Calculated properties

ordered Mg<sub>0.5</sub>Zn<sub>0.5</sub>O (Pna2<sub>1</sub>), (100) slab, slab thickness = 14.1 Å by PBEsol -> surface energy 1.21 J/m2
WTi2Si2C5 (R3m), neutral W-on-Si antisite (site 1 of 2), 40-atom cell, from the pure elements by PET-OMat-S (machine-learned potential) -> formation energy 1.29 eV
AgRh<sub>4</sub>La<sub>2</sub>As<sub>3</sub> (C222), Pt atom occupying a Rh lattice site (Pt<sub>Rh</sub>) (site 2 of 3), substituted fraction x = 1/12 by PBEsol -> density of states within about 0.4 eV of the Fermi level 0.585 states/eV per atom
1T-PtSe<sub>2</sub>, B atom occupying a Pt lattice site (B<sub>Pt</sub>), substituted fraction x = 1/9 by r2SCAN+rVV10 -> density of states within about 0.4 eV of the Fermi level 0.219 states/eV per atom
GaNi<sub>2</sub>La<sub>2</sub> (C2/c), (010) slab, slab thickness = 8.2 Å by r²SCAN -> surface energy 1.13 J/m2
Ir2CoZn (P4mm), (110) surface, 7.6 Å film by HSE06 -> density of states within about 0.2 eV of the Fermi level 0.471 states/eV per atom, spin polarisation near the Fermi level 2.11 %, largest spin moment on one atom 2.104 μB
wurtzite GaN (P63mc), Au substituting for Ga, 5.56% Au by r²SCAN -> net spin moment of the cell 2 μB, largest spin moment on one atom 0.493 μB
In<sub>3</sub>Ca<sub>2</sub> (Fdd2) by MACE-MPA-0 (machine-learned potential) -> shear modulus (Hill average) 18.76 GPa, Young's modulus (Hill average) 47.42 GPa, Poisson's ratio (Hill average) 0.264, longitudinal speed of sound in a polycrystal 3.442 km/s, transverse speed of sound in a polycrystal 1.949 km/s, elastic Debye temperature 211.1 K
GaInPAs (Pmm2), (010) slab, slab thickness = 6.1 Å by HSE06 -> surface energy 0.70 J/m2
GeCu2O4 (C2/c) by B3PW91 -> computed widest gap near the Fermi level 3.079 eV, computed gap between filled and empty levels 3.079 eV, largest spin moment on one atom 0.713 μB [measured: GeCu2O4 (I41/amd): ordered moment 0.89 μB (for Cu, 2 K, neutron powder diffraction)]
Mg<sub>3</sub>CaSr<sub>2</sub> (P4/mmm), (110) slab, slab thickness = 11.5 Å by LDA (remark: doubtful: it includes the strain energy of another functional's geometry) -> surface energy 0.57 J/m2
CuAgBaSb<sub>2</sub>, (100)-oriented film, slab thickness of about 7 Å, indexed in the ordered cell, Cu atoms nearest the surface replaced with Co by HSE06 (remark: doubtful) -> work function 4.01 eV
Ba3Pt7Ga2 (C2/m), Al substituting for Pt (6-fold site), 1 in 21 by SevenNet-l3i5 (machine-learned potential) -> substitution energy 0.07 eV
Al<sub>2</sub>Co<sub>8</sub>NbTi (P3m1), neutral Co-on-Al antisite defect (Co<sub>Al</sub>) (next to 3 Al, 12 Co and 1 Ti), 36-atom supercell, referenced to the pure elements by PBEsol -> formation energy 1.24 eV
RuCs<sub>4</sub>O<sub>4</sub> (I4/m) by PBEsol (remark: not the ground state) -> computed band gap 0.31 eV
MnFe3Co (Cmmm) by r²SCAN -> magnetic moment 2.69 μB/atom